Simulation summary

| crystal | space group | experiment | theory | result |
|---|---|---|---|---|
| Sr2RhIrN2 | No. 47 | - | r2SCAN | enthalpy of formation -0.69 eV/atom |
| Cd3Tl2Sb3 | C2/m | - | HSE06 | calculated VBM–CBM gap 0.40 eV |
| Ag2HgGeTeS3 | No. 8 | - | r2SCAN+rVV10 | occupied S 3p band centre relative to the VBM -3.52 eV |
| Hf3Zr7Ga3Sb3 | No. 189 | - | r2SCAN | lightness (L*) 77; CIELAB a* -1; CIELAB b* (+ yellow, − blue) 1; CIELAB chroma C* 2 |
| Na2InVCl6 | No. 1 | - | r2SCAN+U+rVV10 | V atomic magnetic moment μ(V) 1.78 μB |
| ScTiAl4 | F-43m | - | r2SCAN | atomic volume 17.0 Å3/atom |
| TaRu3 | No. 62 | - | r2SCAN | lightness (L*) 85; CIELAB a* 0.00; CIELAB b* (+ yellow, − blue) 1; CIELAB chroma C* 1 |
| ordered Hf0.75Ti0.25 | No. 194 | - | r2SCAN | V_zz at the Hf nucleus 9.39 ×10²¹ V/m²; η_Q(Hf) 0.00; Hf quadrupolar coupling constant C_Q (absolute value) 765 MHz; highest NQR transition frequency for Hf 164 MHz; V_zz at the Ti nucleus 1.84 ×10²¹ V/m²; η_Q(Ti) 0.00 |
| YPt2Zn2 | No. 11 | - | r2SCAN | mean Bader charge on yttrium atoms 1.83 e; mean Bader charge on platinum atoms -1.26 e; mean Bader charge on zinc atoms 0.34 e |
| Zr2V3W | No. 166 | - | r2SCAN | nearest-neighbour bond length d(V–W) 2.58 angstrom; nearest-neighbour bond length d(Zr–V) 3.01 angstrom |
| orthorhombic Ba2P2O7 | - | - | r2SCAN with spin–orbit coupling | SOC-induced valence-band spin splitting 0.00 meV; valence-band linear Rashba/Dresselhaus spin-splitting coefficient 0.00 eV Å; conduction-band spin splitting 0.00 meV; spin-splitting strength α in the conduction band 0.00 eV Å |
| Li2BaThBr8 | No. 10 | - | r2SCAN | r2SCAN band gap without spin-orbit coupling 3.96 eV |
| LiI·2H2O | No. 2 | - | r2SCAN+rVV10 | m_e* 0.40 mₑ |
| calcium ferrite-type MgAl2O4 | No. 62 | - | r2SCAN | 3p orbital population per Al atom (occupied states) 0.7; occupied Al 3p band centre relative to the VBM -3.82 eV; 2p orbital population per O atom (occupied states) 5.2; occupied O 2p band centre relative to the VBM -2.55 eV |
| HAsO2 | No. 33 | - | r2SCAN+rVV10 shifted to the HSE06 gap | a-axis refractive index at 589 nm 1.79; RI at 589 nm (along b) 1.85; refractive index n in the crystallographic c direction at λ = 589 nm 1.93 |
| BaSrAuSi3 | No. 69 | - | r2SCAN | V_zz at the Ba nucleus -4.31 ×10²¹ V/m²; η_Q(Ba) 0.51; Ba quadrupolar coupling constant C_Q (absolute value) 24.6 MHz; highest NQR transition frequency for Ba 12.8 MHz; V_zz at the Sr nucleus -2.45 ×10²¹ V/m²; η_Q(Sr) 0.18 |
| Nb4GaSiC2 | P-6m2 | - | r2SCAN | interband contribution to ε_2 at 0.5 eV 34; interband contribution to ε_2 at 0.75 eV 46; interband contribution to ε_2 at 1 eV 41; interband contribution to ε_2 at 1.25 eV 32; interband contribution to ε_2 at 1.5 eV 24; interband contribution to ε_2 at 2 eV 21 |
| CaScAu2Ga2 | No. 164 | - | r2SCAN | Ca 3d partial density of states at the Fermi level per eV per Ca atom 0.27; Sc 3d partial density of states at the Fermi level per eV per Sc atom 0.67; Au 5d partial density of states at the Fermi level per eV per Au atom 0.088; Ga 4s partial density of states at the Fermi level per eV per Ga atom 0.013; Ga 4p partial density of states at the Fermi level per eV per Ga atom 0.45 |
| La4YCu5 | No. 123 | - | r2SCAN | atomic volume 23.5 Å3/atom |
| Na2LaYTe4 | No. 10 | - | r2SCAN+rVV10 | energy spacing of the two uppermost valence bands 0.00 eV |
| Ni(UO2)2(PO4)2·12H2O | No. 2 | - | r2SCAN+U+rVV10 shifted to the HSE06 gap | threshold energy for direct absorption of 1 per micrometer 4.94 eV; calculated offset of the absorption onset above the band gap 0.71 eV; threshold energy for direct absorption of 10 per micrometer 5.16 eV; absorption coefficient at 589 nm from direct transitions 0.00 per μm; theoretical maximum power conversion efficiency of a 0.5 μm thick solar cell from direct absorption 0.0 % |
| MnAu4 | No. 71 | - | r2SCAN | real part of the dielectric function at 633 nm -3.8; imaginary relative permittivity (2nk) at 633 nm 14 |
| PbCm2Br2 | No. 164 | - | r2SCAN+rVV10 | separation of the two highest valence bands in the VBM spin channel 0.00 eV |
| YRuGa5 | No. 123 | - | r2SCAN | R at λ = 450 nm 52 %; R at λ = 550 nm 49 %; R at λ = 633 nm 53 %; R at λ = 650 nm 54 % |
| GeTe2 | Ibam | - | r2SCAN+rVV10 | solar absorptance of an opaque sample 67 %; daylight transmission at 10 nm thickness 43 %; hyperbolic window width 0.00 eV; average interband ε₂ between 800 and 2500 nm 4.1 |
| Ca3MgZn8 | No. 160 | - | r2SCAN | interband contribution to ε_2 at 3 eV 5.5; interband contribution to ε_2 at 5 eV 4.2 |
| NaBi2MnO6 | No. 146 | - | r2SCAN+U | electron effective mass in the ab plane 3.7 mₑ; electron m* (∥ c) 5.3 mₑ |
| PdAl6 | No. 63 | - | r2SCAN | enthalpy of formation -0.18 eV/atom |
| Bi2O2(TeO3) | Aem2 | band gap = 3.21 eV | HSE06 | calculated smallest valence-to-conduction band separation at the same k-point 3.14 eV; calculated SOC-corrected band gap 3.07 eV; calculated SOC-corrected minimum direct gap 3.07 eV |
| LaY2Au3 | No. 123 | - | r2SCAN | ⟨V_Bader⟩(La) 23.1 Å³; ⟨V_Bader⟩(Y) 15.5 Å³; ⟨V_Bader⟩(Au) 30.4 Å³ |
| Ba2Co2F11 | No. 145 | - | r2SCAN+U | atomic volume 15.4 Å3/atom |
| Pb2O3 | No. 31 | - | r2SCAN | pressure derivative of the band gap 14.0 meV/GPa; calculated volumetric deformation potential of the energy gap -1.53 eV; calculated hydrostatic deformation potential of the lowest direct gap (dE/d ln V) -2.35 eV; K 109 GPa |